First-principles data

| compound | space group | system | functional | remark | result | experiment |
|---|---|---|---|---|---|---|
| AgLuSe2 | Pnma | (001) facet | DFT-r2SCAN | perhaps lowered by a distortion | surface energy σ 0.5 J m-2 | - |
| Cu4Te5S | Pmmn | (021) facet | DFT-r2SCAN | - | surface energy σ 0.2 J m-2 | - |
| AuPt4U | F-43m | - | DFT-r2SCAN | - | maximum on-site magnetic moment 1.98 Bohr magnetons; saturation magnetization 0.00 T; modulus of the electron spin polarization P(EF) 0.00 %; E(lowest non-FM order) − E(FM) -8 meV per magnetic atom | - |
| UGe7V8O32 | Fmm2 | - | r²SCAN+U | - | crystal density 5.80 g/cm^3; formation energy with respect to competing phases 26 meV atom⁻¹ | - |
| TeO3 | Fd-3m | - | r²SCAN+rVV10 | - | net spin moment 0.0 Bohr magnetons per atom | - |
| UO6S | C2/m | - | r²SCAN+rVV10 | - | volume 15 Å³ per atom | UO6S (P21/c): volume = 15.08 Å³/atom (diffraction) |
| Ti4Cu4La4Ba4O23 | P4/mmm | - | r²SCAN+U | - | maximum on-site magnetic moment 0.54 Bohr magnetons; saturation magnetization 0.00 T; modulus of the electron spin polarization P(EF) 0.00 %; E(lowest non-FM order) − E(FM) -36.9 meV per magnetic atom | - |
| Li2Ti4N5 | P-3m1 | - | DFT-r2SCAN | - | shear modulus G 159 GPa; modulus of elasticity 373 GPa | - |
| CuCaGe2O6 | C2/c | - | r²SCAN+U+rVV10 | - | crystal density 4.87 g/cm^3; formation energy with respect to competing phases 46 meV atom⁻¹ | - |
| Y2ZnTe4 | Pnma | (100) surface | DFT-r2SCAN | - | surface energy σ 0.5 J m-2 | - |
| ZrTe | P-6m2 | (11-20) facet, slab: large | DFT-r2SCAN | - | F adsorption energy (r2SCAN) -2.43 eV | - |
| ZnPt2 | P2/m | - | DFT-r2SCAN | - | formation energy per atom -0.4 eV per atom | - |
| EuCdZn6Ni8C32N32 | I-4 | - | DFT-r2SCAN | - | formation energy per atom 0.1 eV per atom | - |
| LuIn(BO3)2 | R-3 | - | DFT-r2SCAN | - | formation energy per atom -2.8 eV per atom | - |
| SnZn11Te8Se4 | P1 | - | r²SCAN+rVV10 | - | formation energy per atom -0.6 eV per atom | - |
| Sr15Ti16SnO48 | I4mm | - | DFT-r2SCAN | - | crystal density 5.12 g/cm^3; formation energy with respect to competing phases 9 meV atom⁻¹; E_coh per atom 6.41 eV per atom | - |
| TiPdBa2O6 | Fm-3m | neutral vacant O site (Va(O)), O-rich limit | r²SCAN+rVV10 | - | formation energy 1.9 eV | - |
| In4TeSe5 | P1 | - | DFT-r2SCAN | - | calculated smallest direct gap 0.88 eV; calculated Eg^SOC 0.71 eV | - |
| Ir2RbB2 | I4/mmm | - | r²SCAN+rVV10 | - | shear modulus G 44 GPa; modulus of elasticity 111 GPa | - |
| Be23Zn8PbTe32 | P-42m | - | DFT-r2SCAN | - | crystal density 5.27 g/cm^3; formation energy with respect to competing phases 46 meV atom⁻¹; E_coh per atom 3.17 eV per atom | - |
| NiMgSi | Pnma | - | DFT-r2SCAN | - | formation energy per atom -0.4 eV per atom | - |
| Ba2NiH4 | Pnma | (111) surface, no spin | r²SCAN+rVV10 | - | surface energy σ 0.8 J m-2 | - |
| Al3Pt | Pnma | - | DFT-r2SCAN | - | net spin moment 0.0 Bohr magnetons per atom | - |
| KSiH3S | C2/m | - | r²SCAN+rVV10 | - | stabilisation energy of the self-trapped hole relative to the delocalised hole 0.85 eV; ε_STH − ε_VBM 2.08 eV | - |